First-principles data

With DFT (PBE), we obtain for orthorhombic Ag₂Sr in No. 74 (+1% biaxial strain parallel to (001)) a DOS near EF (about ±0.2 eV) of 0.376 states/eV per atom and a mean in-plane stress (negative in compression) of 0.537 GPa.

With GLLB-SC, we obtain for orthorhombic ordered Hf₀.₂₅Ti₀.₇₅O₂ in No. 21 a computed energy band gap of 4.49 eV.

Calculations on Cs2S3 in Cmc21 with GLLB-SC yield a mh* (harmonic average over directions) of 4.436 m₀.

Calculations on rhombohedral NbTiC₂ in No. 166 (sheared by +1.8% between the [1-100] and [11-20] axes) with DFT (PBEsol) yield a DOS near EF (about ±0.2 eV) of 0.318 states/eV per atom, an average Fermi velocity of 6.070 10⁵ m/s, a strain energy of 2.293 meV/atom and a σ_shear of 3.934 GPa.

With DFT (LDA), we obtain for TaWTe4 in P-6m2 a DOS near EF (about ±0.2 eV) of 0.518 states/eV per atom.

Calculations on orthorhombic selenium(IV) oxide (SeO₂) in No. 26 (+2% biaxial strain parallel to (001)) with PET-OMAD-S+D3(BJ) (machine-learned potential) yield a volume of 13.8 Å^3/atom. Experiment gives unstrained SeO2 (P42/mbc) a volume of 14.65 Å³/atom (173 K, diffraction).

Calculations on tetragonal dicobalt arsenide (Co₂As) in No. 129 with PET-OMat-S (machine-learned potential) yield an E_f of -0.12 eV per atom. As measured, Co2As (phase not stated) has a formation enthalpy of -39.7 kJ/mol (298.15 K).

With vdW-DF-C09, we obtain for rhombohedral BFO (BiFeO₃) in No. 160 a DOS near EF (about ±0.2 eV) of 0.549 states/eV per atom, a spin polarisation in the vicinity of the Fermi level of -58.97 % and a largest atomic spin magnetic moment of 2.835 Bohr magnetons. In the lab, BiFeO3 (rhombohedrally distorted perovskite, R3c) shows an ordered moment of 4.11 μB (single crystal, for Fe).

Calculations on orthorhombic TaPb₂LaO₆ in No. 38 with DFT (PBE) (remark: doubtful) yield a mh* (harmonic average over directions) of 1.028 m₀.

Calculations on monoclinic ordered Sb₂SeS₀.₅Te₁.₅ in No. 8 (+3% biaxial strain parallel to (010)) with DFT (PBEsol) yield an a-axis length of 18.86 Å, a lattice parameter b of 4.115 Å, a unit cell dimension c of 7.637 Å, a density ρ of 6.000 g/cc, an average nearest-neighbor distance of 2.738 Å and a distance from sulfur to the closest atom in its first coordination shell of 2.582 Å.

With DFT (PBE), we obtain for trigonal AlGaNAs in No. 156 (lattice parameters set to GaAlNP values) a DOS near EF (about ±0.2 eV) of 0.092 states/eV per atom.

Calculations on CsLuScCAs in Pmm2 with PET-OMat-S (machine-learned potential) yield an energy per atom referenced to the P4mm atomic arrangement of -6.123 meV/atom.

Calculations on monoclinic NiPtGeSi in No. 6 (+2% biaxial strain parallel to (100)) with DFT (PBEsol) yield a longest Ge–neighbour distance in the first coordination sphere of 2.902 Å and a relative change in the (100) interplanar spacing of -1.763 %.

Calculations on rhombohedral Co₇Mo₃Ti₃ in No. 160 with DFT (PBEsol) (remark: doubtful: it includes the strain energy of another functional's geometry) yield an E_f of -0.26 eV per atom.

With PET-OMat-S (machine-learned potential), we obtain for trigonal ordered Ta₀.₃₇₅Nb₀.₆₂₅N in No. 156 ((0001) biaxial strain, ε∥ = +3%, ε⊥ = 0) a strain energy of 44.80 meV/atom and a mean in-plane stress (negative in compression) of 20.05 GPa.

With DFT (PBEsol), we obtain for trigonal Al₃P₂Sb in No. 156 a volume of 23.2 Å^3/atom.